First-principles data

When Ti3VO8 (space group Cm, #8) is calculated with rev-vdW-DF2+U, the net magnetization is 0.08 μB/atom.

We ran DFT (PBE) on MnFePtNi9 (space group P4mm) (+1.2% shear strain between [110] and [001]) and found that its net magnetization is 1.00 μB/atom.

We ran DFT (PBE) on Y2AgGa (space group P4/mmm, #123) (at a pressure of 1.5 GPa) and found that its density of electronic states g(E) within roughly 0.2 eV on either side of the Fermi level is 0.673 states/eV per atom and its average electron speed at the Fermi level is 3.423 10⁵ m/s.

We ran HSE06@PBE on Cs4GaNbBr12 (space group R-3m, #166) (constrained to the Cs4InNbBr12 lattice) and found that its calculated bandgap is 1.86 eV.

We ran DFT (PBEsol) on Be2NbScSi2 (space group P-3m1, #164) (at a pressure of 4 GPa) and found that its density of electronic states g(E) within roughly 0.2 eV on either side of the Fermi level is 0.180 states/eV per atom.

We ran DFT-LDA on L12 PdPt3 and found that its second-order elastic constant C44 is 107.5 GPa, its Poisson's ratio ν_H in the Hill approximation is 0.383, its polycrystalline P-wave velocity is 4.521 km/s, its polycrystalline shear wave velocity is 1.967 km/s and its Debye temperature Θ_D from the average sound velocity is 270.8 K.

We ran DFT (PBEsol) on perovskite RbMnF3 (space group Pm-3m, #221) ((001) plane strained biaxially by +1%) (remark: doubtful) and found that its reciprocal of the direction-averaged inverse hole effective mass is 2.888 m_0.

We ran DFT (PBEsol) on Li4HfCO6 (space group C2, #5) and found that its calculated bandgap is 4.33 eV.

We ran DFT (PBEsol) on Pb2ZrSnO6 (space group I4mm, #107) and found that its mean atomic volume is 14.1 A^3/atom.

In the lab, unstrained BaCd2P2 (P-3m1) shows a band gap of 1.46 eV (powder, photoluminescence). We ran GW (G₀W₀@PBE) on BaCd2P2 (space group P-3m1) (-2.4% biaxial strain in the (0001) plane) and found that its calculated bandgap is 1.17 eV.

We ran MACE-MPA-0 (machine-learned potential) on HfZrCN (space group P2/m, #10) (uniaxial strain ∥ [001]: -1%) and found that its E(ε) − E(0) is 1.690 meV per atom and its σ_uniaxial (tensile > 0) is -4.423 GPa.

We ran DFT (PBE) on Pt3NiSi4 (space group Pm, #6) ((001) plane strained biaxially by +2%) and found that its lattice parameter a is 5.610 angstrom, its unit-cell parameter b is 3.641 angstrom, its c is 5.836 angstrom, its ρ is 10.54 g/cm^3, its avg. NN distance r_NN is 2.394 angstrom and its minimum first-shell coordination distance d_min of Si is 2.369 angstrom.